{"formula": "rubidium pentafluoroantimonate", "sg": "Cmcm", "case": "Pb_Sb, site fraction 1/4", "xc": "HSE06", "remark": "doubtful: two programs disagree under PBEsol", "energy of substitution [eV]": 2.20}
{"formula": "Sc6RuGe2", "sg": "P-62m", "xc": "PBEsol", "ΔHf [eV atom⁻¹]": -0.65}
{"formula": "Rb2KTa2NbO9", "sg": "P3m1", "xc": "PBEsol", "crystallographic density Dx [g cm⁻³]": 6.879, "average nearest-neighbour interatomic distance [Å]": 2.105, "unit cell dimension a [Å]": 5.687, "lattice parameter c [Å]": 6.971, "mean interatomic distance between niobium and its 3 nearest neighbouring atoms [Å]": 1.929, "mean interatomic distance between tantalum and its 3 nearest neighbouring atoms [Å]": 1.934}
{"formula": "Ca5MnP4", "sg": "Cm", "case": "(010) slab, 8.1 Å slab", "xc": "HSE12s", "remark": "not the ground state", "electron affinity χ [eV]": 2.81}
{"formula": "CrRuFeGe", "sg": "R3m", "case": "neutral Cr_Fe, 32 atoms/cell", "xc": "r2SCAN", "remark": "doubtful: the moment doesn't fit the electron count, so bands are partly filled on this k-mesh", "net spin magnetisation per cell [Bohr magnetons]": 1.778, "largest on-site spin moment [Bohr magnetons]": 2.751}
{"formula": "ordered In0.125Ga0.5Al0.375N", "sg": "Pm", "case": "neutral Ga_In, 64-atom simulation cell, with respect to the elemental phases", "xc": "SCAN", "remark": "doubtful: it includes the strain energy of another functional's geometry", "formation energy [eV]": -1.68}
{"formula": "ordered In0.25Ga0.75As0.25Sb0.75", "sg": "Pm", "case": "Ge_Sb (site 2 of 3), site fraction 1/12", "xc": "HSE06", "energy of substitution [eV]": 0.67}
{"formula": "Mg12RhIn3", "sg": "P4/mmm", "case": "Ga_In (site 2 of 2), site fraction 1/6", "xc": "PBEsol", "electronic density of states near the Fermi level (within about 0.4 eV) [states/eV per atom]": 0.435}
{"formula": "VIr3In2", "sg": "P4/mmm", "case": "(110) slab, 8.2 Å slab", "xc": "PBEsol", "work function Φ [eV]": 4.68}
{"formula": "Y8P3Te4Se", "sg": "R-3m", "case": "La substituting for Y (next to 3 P and 3 Te), 1 in 16", "xc": "vdW-DF3-opt2", "electronic density of states near the Fermi level (within about 0.4 eV) [states/eV per atom]": 0.390}
{"formula": "ordered BaS0.25Se0.75", "sg": "R-3m", "case": "(11-20) slab, 6.9 Å slab", "xc": "r2SCAN", "valence band maximum below the vacuum level [eV]": 3.65}
{"formula": "Li2MnSiO4", "sg": "Pmn21", "case": "neutral O vacancy (site 3 of 3), 32-atom cell", "xc": "HLE16", "net spin magnetisation per cell [Bohr magnetons]": 20, "largest on-site spin moment [Bohr magnetons]": 4.638}
{"formula": "ordered W0.25Mo0.75Se1.5Te0.5", "sg": "Cm", "case": "Bi_Se (site 1 of 3), site fraction 1/12", "xc": "optB88-vdW", "remark": "doubtful: it includes the strain energy of another functional's geometry", "energy of substitution [eV]": 2.03}
{"formula": "MgZnS2", "sg": "Pmn21", "case": "(110) surface, 10.1 Å film", "xc": "HSE03", "valence band maximum below the vacuum level [eV]": 6.72}
{"formula": "Al2V2O7", "sg": "C2/c", "xc": "r2SCAN", "unit cell dimension a [Å]": 6.466, "b lattice parameter [Å]": 8.013, "lattice parameter c [Å]": 10.09, "crystallographic density Dx [g cm⁻³]": 3.560, "average nearest-neighbour interatomic distance [Å]": 1.771, "lattice angle β of the conventional cell [degrees]": 107.0}
{"formula": "Pd4Pt4SiGe3", "sg": "I4mm", "xc": "r2SCAN", "volume [Å³ per atom]": 15.7}
{"formula": "Sr2Cu2ZnO2S2", "sg": "I4/mmm", "case": "(100) slab, 4.0 Å slab", "xc": "r2SCAN+D3(BJ)-ATM", "computed minimum direct energy gap [eV]": 0.390}
{"formula": "lithium oxide", "sg": "P4_2/mnm", "xc": "HSE06", "computed band gap [eV]": 5.21, "measured": "Li2O (Fm-3m): band gap 8.0 eV"}
{"formula": "Sc3As2S", "case": "(10-10)-oriented film, t_film ≈ 10 Å, surface ∥ parent {211}_cubic", "xc": "EV93", "electronic density of states near the Fermi level (within about 0.2 eV) [states/eV per atom]": 0.814}
{"formula": "InTiF5", "sg": "Imm2", "xc": "r2SCAN", "computed band gap [eV]": 1.33}
{"formula": "strontium thioaluminate", "sg": "I422", "xc": "HSE06+BSE", "refractive index n at 589 nm with electron-hole interaction": 2.346}
{"formula": "Rh2CoCu2Al5", "sg": "Amm2", "xc": "r2SCAN", "remark": "doubtful", "incompressibility [GPa]": 169}
{"formula": "Ti3AgS6", "sg": "R-3", "xc": "PBEsol", "electronic density of states near the Fermi level (within about 0.2 eV) [states/eV per atom]": 0.377}
{"formula": "LaIrAl3", "sg": "I4mm", "xc": "MACE-MPA-0 (machine-learned potential)", "lowest optical phonon frequency at Γ (imaginary shown as negative) [cm^-1]": 68.94}
{"formula": "ordered Mg0.25Cd0.75Se0.25Te0.75", "sg": "R3m", "case": "neutral V_Te (site 3 of 3), 32 atoms/cell", "xc": "HSEsol", "computed largest Eg near the Fermi energy [eV]": 1.243, "computed electronic gap between occupied and empty levels [eV]": 1.243}
{"formula": "In2Ga2Al3N7", "sg": "R3m", "case": "neutral V_Al (site 1 of 3), 42 atoms/cell", "xc": "GW (G0W0 from r2SCAN)", "remark": "doubtful", "computed largest Eg near the Fermi energy [eV]": 0.533, "computed electronic gap between occupied and empty levels [eV]": 0.533}
{"formula": "CaRuCoSi2", "sg": "I-4m2", "case": "(100) surface, 8.0 Å film", "xc": "HSEsol", "work function Φ [eV]": 4.25}
{"formula": "ST12 germanium", "case": "Nb_Ge (site 2 of 2), site fraction 1/24", "xc": "PBEsol", "average distance from the impurity site to the 4 nearest atoms [Å]": 2.680, "change in average atomic volume [%]": -3.712}
{"formula": "CdMg3Zn2O6", "sg": "Cm", "xc": "PBEsol", "volume [Å³ per atom]": 12.5}
{"formula": "Pd2Ge", "sg": "I4/mmm", "case": "Bi_Ge, site fraction 1/8", "xc": "r2SCAN", "unit cell dimension a [Å]": 4.016, "lattice parameter c [Å]": 6.336, "average distance from the impurity site to the 8 nearest atoms [Å]": 2.725, "change in average atomic volume [%]": 3.618}
{"formula": "IrIn3", "sg": "Pnma", "case": "(110) surface, 5.5 Å film", "xc": "HSE06", "electronic density of states near the Fermi level (within about 0.2 eV) [states/eV per atom]": 0.291}
{"formula": "ordered AlP0.5As0.5", "sg": "C2/m", "case": "neutral V_As, 32-atom simulation cell, with respect to the elemental phases", "xc": "r2SCAN+SOC", "remark": "doubtful: it includes the strain energy of another functional's geometry", "formation energy [eV]": 1.62}